Calculated properties

In the lab, KSb (P21/c) shows a band gap of 0.9 eV. KSb (P21/c, no. 14) (on the r2SCAN+rVV10 structure) was studied in G0W0 from r²SCAN, plus r²SCAN's shift by spin-orbit coupling, where its calculated electronic band gap equals 1.5 eV. Measurements on PrAs (Fm-3m) find a formation enthalpy of -73.4 kcal/mol (NaCl structure). PrAs (Fm-3m) was studied in SCAN, where its ΔE_f equals -1.7 eV per atom. As measured, SiI4 (Pa-3) has a formation enthalpy of -189.5 kJ/mol (298 K). silicon(IV) iodide (SiI4) (Pa-3, no. 205) was studied in vdW-DF2, where its ΔE_f equals -0.3 eV per atom. Experimentally, NiAl (Pm-3m) has a = 2.88 Å. B2 nickel monoaluminide (Pm-3m, no. 221) was studied in vdW-DF-cx, where its lattice constant a equals 2.870 angstrom. GdAlO3 perovskite (Pnma) was studied in PBE+D3 (remark: in its own antiferromagnetic order), where its net magnetic moment μ equals 0.0 μB/atom. Within rVV10, ZrPd (Cmcm) is found to have a cell volume per atom of 20 Å³/atom. In experiments on CoP2 (P21/c), the band gap is 0.34 eV (powder, temperature dependence of resistivity). cobalt diphosphide (CoP2) (P21/c, no. 14) (on the r2SCAN structure) was studied in DD-r²SCANH, where its calculated electronic band gap equals 0.7 eV. As measured, Ba3Tb2P4S16 (Pbcn) has a volume of 24.74 Å³/atom (293 K, diffraction). Within HSE06+D3, Ba3Tb2P4S16 (Pbcn, no. 60) is found to have a cell volume per atom of 24 Å³/atom. Within RPBE, caesium manganese bromide (CsMnBr3) (P63/mmc, no. 194) is found to have an isotropic modulus of rigidity of 2.73 GPa, an aggregate Young's modulus of 7.38 GPa, a ν_iso of 0.351, an elastic modulus C11 of 13.3 GPa, an elastic modulus C12 of 5.1 GPa and an elastic modulus C13 of 2.9 GPa. tetragonal spinel zinc manganese oxide was studied in HSEsol (remark: the highest of several in any direction), where its zone-center LO phonon frequency equals 755 cm⁻¹. Within SCAN, BiMn2O5 (Pbam) (remark: in its own antiferromagnetic order) is found to have a net magnetic moment μ of 0.0 μB/atom. In the lab, Ba4Ag3Ge20 (Pm-3n) shows a = 10.847 Å (clathrate type I, 298 K). Ba4Ag3Ge20 (Pm-3n, no. 223) was studied in vdW-DF3-opt2, where its lattice constant a equals 10.885 angstrom.